First-principles data

Ru2PdNi3GeSi2 in Ama2; r2SCAN; mean atomic volume 12 Å^3/atom
MoAu4Ni3 in I4/mmm, at 6 GPa; PBEsol; mean atomic volume 14 Å^3/atom
Sr2SI2 in R-3m; SevenNet-0+D3(BJ) (machine-learned potential); mean atomic volume 36 Å^3/atom
In2Al2SeS3 in Cm, Cm order with 60% unlike pairs; r2SCAN; mean atomic volume 26 Å^3/atom
Sc2Al3P3S3 in Pmm2; r2SCAN; mean atomic volume 24 Å^3/atom
Ti5Ni4Pt in P4/mmm; r2SCAN; mean atomic volume 14 Å^3/atom
InAlTe2 in Cm, +3% uniaxial strain along [100]; HSE06; mean atomic volume 33 Å^3/atom
In3Ga4P4As3 in R3m, -4.5% biaxial strain in the (0001) plane; HSE06; mean atomic volume 22 Å^3/atom
Ti2Ag5 in I4/mmm, -0.75% uniaxial strain along [100]; PBEsol; mean atomic volume 17 Å^3/atom
SnZnS2 in P3m1; rev-vdW-DF2; mean atomic volume 24 Å^3/atom
In2NP in P3m1, P3m1 order with 25% unlike pairs; r2SCAN; mean atomic volume 20 Å^3/atom
SiGe in Pmma; GFN1-xTB (tight binding); mean atomic volume 23 Å^3/atom
K2ZrCl4Br2 in I4/m; r2SCAN; mean atomic volume 30 Å^3/atom
GeHgS2 in P3m1; SCAN; mean atomic volume 24 Å^3/atom
C8H26Al2N4 in P-1; rVV10 (remark: doubtful: the cell isn't fully relaxed); mean atomic volume 8 Å^3/atom
Al2SiO5 in Pnnm, at 4 GPa; PBEsol; mean atomic volume 11 Å^3/atom [lab value: Al2SiO5 (Pnnm) at ambient pressure: volume 10.69 Å³/atom (diffraction)]
W3S2Se2Te2 in P3m1, -1% biaxial strain in the (0001) plane; vdW-DF-cx; mean atomic volume 21 Å^3/atom
Zn3AsCl3 in Pm; PBEsol; mean atomic volume 25 Å^3/atom
A15 Cr3Rh, -0.5% biaxial strain in the (001) plane; HSE06; mean atomic volume 12 Å^3/atom
RbTlAg2Te2 in P-3m1, P-3m1 order with 62% unlike pairs; HSE06; mean atomic volume 33 Å^3/atom
ScIn2BN4 in R3m; r2SCAN; mean atomic volume 13 Å^3/atom
YCoZn4 in F-43m, at 7.5 GPa; r2SCAN; mean atomic volume 14 Å^3/atom
Sc2ZnSb4 in P-4m2, +1.6% biaxial strain in the (001) plane; r2SCAN; mean atomic volume 25 Å^3/atom
C17H15NO4 in P1, at 1.5 GPa; PET-OMat-S+D3(BJ) (machine-learned potential); mean atomic volume 8 Å^3/atom [lab value: C17H15NO4 (P1) at ambient pressure: volume 10.02 Å³/atom (293 K, diffraction)]